Simulation summary

Q: What does GGA-PBEsol give for neutral antisite Fe on the Ga sublattice in inverse Heusler GaNiFe$_2$ (32-atom simulation cell)?
A: The mean radial shift ⟨Δr⟩ of the defect's first neighbours (negative if inward) is -0.033 Å and the max. displacement of host atoms is 0.069 Å.

Task: estimate the r²SCAN result for monoclinic Mo$_6$VNb$_5$Si$_4$ (#5).
Answer: density ρ 8.219 g/cm^3, average nearest-neighbor distance 2.533 Å, unit-cell parameter a 12.11 Å, b 7.016 Å, lattice parameter c 7.024 Å and lattice angle β of the conventional cell 125.4 deg

Q: What does GGA-PBEsol give for the (11-20) surface of Co3Ag3Cu (R3m) (6.7 Å film)?
A: The E$_{vac}$ − E$_F$ is 4.37 eV.

Task: estimate the CAM-B3LYP result for Sn at the Se position (site 2 of 3) in orthorhombic Cu$_3$PSe$_4$ (#31) (1 of 16 replaced).
Answer: calculated maximum bandgap in the neighbourhood of the Fermi energy 2.363 eV and calculated E$_{LUMO}$ − E$_{HOMO}$ 2.363 eV
In the lab, Cu3PSe4 (Pmn21) shows an optical gap of 1.4 eV (at room temperature, by diffuse reflectance, on a powder).

Task: estimate the r²SCAN+rVV10 result for the (11-20) surface of CoCu (R-3m) (6.2 Å film).
Answer: density of states N(E) averaged over approximately E$_F$ ± 0.2 eV 0.575 states/eV per atom, DOS spin polarization near E$_F$ -49.28 % and largest atomic spin magnetic moment 2.099 μ_B

Q: What does WC give for the Cs₂TaBr₆ (0001) surface (P3̄m1, #164) (18.8 Å thin film)?
A: The E$_{vac}$ − E$_F$ is 3.36 eV.

Task: estimate the BEEF-vdW result for a (101)-oriented tetragonal WNb$_2$Si$_2$ surface (#127) (slab thickness = 9.3 Å) (remark: doubtful: it includes the strain energy of another functional's geometry).
Answer: surface energy γ 2.55 J/m²

Task: estimate the r²SCAN+rVV10 result for S at the N position (site 2 of 4) in rhombohedral GaScY$_6$N$_8$ (#166) (1 of 24 replaced).
Answer: substitutional energy 0.18 eV

Task: estimate the SevenNet-0+D3(BJ) (machine-learned potential) result for a neutral native H interstitial in orthorhombic RbHS (#63) (24-atom cell, chemical potentials of the pure elements).
Answer: energy of formation 1.05 eV

Q: What does r²SCAN+D3(BJ) give for the (100) surface of MgCdZn2O4 (I-4m2) (6.6 Å film) (remark: doubtful: it includes the strain energy of another functional's geometry)?
A: The surface energy γ is 0.98 J/m².

Task: estimate the r²SCAN-L result for triclinic WMoNb$_2$S$_6$Se$_2$ (#1).
Answer: density of states N(E) averaged over approximately E$_F$ ± 0.4 eV 0.456 states/eV per atom

Task: estimate the r²SCAN result for trigonal Cu$_7$Co$_7$Ru$_2$ (#156).
Answer: unit-cell parameter a 2.545 Å and lattice parameter c 33.12 Å

Task: estimate the HSE result for hexagonal SnCuLa$_3$Se$_7$ (#173).
Answer: calculated maximum bandgap in the neighbourhood of the Fermi energy 2.201 eV and calculated E$_{LUMO}$ − E$_{HOMO}$ 2.201 eV

Task: estimate the GGA-PBEsol result for orthorhombic In$_2$ZnPdPt$_2$Hf$_3$ (#38).
Answer: ΔE$_f$ -0.75 eV per atom

Task: estimate the r²SCAN+rVV10 result for Mg at the Na position in tetragonal CrLi$_2$NaO$_4$ (#121) (1 of 4 replaced).
Answer: net spin magnetisation per cell 5 μ_B and largest atomic spin magnetic moment 1.232 μ_B

Q: What does PET-OMat-S+D3(BJ) (machine-learned potential) give for N at the S position (3-fold site) in monoclinic Cu$_5$LaBa$_2$S$_6$ (#12) (1 of 12 replaced)?
A: The substitutional energy is 2.65 eV.

Q: What does BLYP give for monoclinic InYGeS$_4$ (#4)?
A: The calculated maximum bandgap in the neighbourhood of the Fermi energy is 1.677 eV and the calculated E$_{LUMO}$ − E$_{HOMO}$ is 1.677 eV.

Q: What does GGA-PBEsol give for the neutral Cu vacancy (next to 4 Au and 8 Cu) in orthorhombic Cu$_4$Au (#71) (35-atom simulation cell)?
A: The density of states N(E) averaged over approximately E$_F$ ± 0.4 eV is 0.300 states/eV per atom.

Q: What does HSE06+D3(BJ) give for HfZrMo4O16 (C2/m)?
A: The calculated energy gap is 4.37 eV.

Task: estimate the GGA-PBEsol result for a (100)-oriented tetragonal Al$_2$SrTe$_4$ surface (#97) (slab thickness = 4.1 Å).
Answer: surface energy γ 0.23 J/m²

Task: estimate the GGA-PBEsol result for N at the O position (2-fold site) in alpha-VNaO$_3$ (#15) (1 of 24 replaced).
Answer: substitutional energy 4.99 eV

Task: estimate the r²SCAN+SOC result for a (001)-oriented orthorhombic InMgCa surface (#62) (slab thickness = 13.1 Å).
Answer: density of states N(E) averaged over approximately E$_F$ ± 0.2 eV 0.701 states/eV per atom

Q: What does optPBE-vdW give for monoclinic Sn$_2$ZrSSe$_5$ (#8) (remark: doubtful: it includes the strain energy of another functional's geometry)?
A: The ΔE$_f$ is -0.67 eV per atom.

Task: estimate the r²SCAN result for a nanosheet of Ga$_6$Te$_4$SeS (remark: doubtful).
Answer: electron affinity 3.63 eV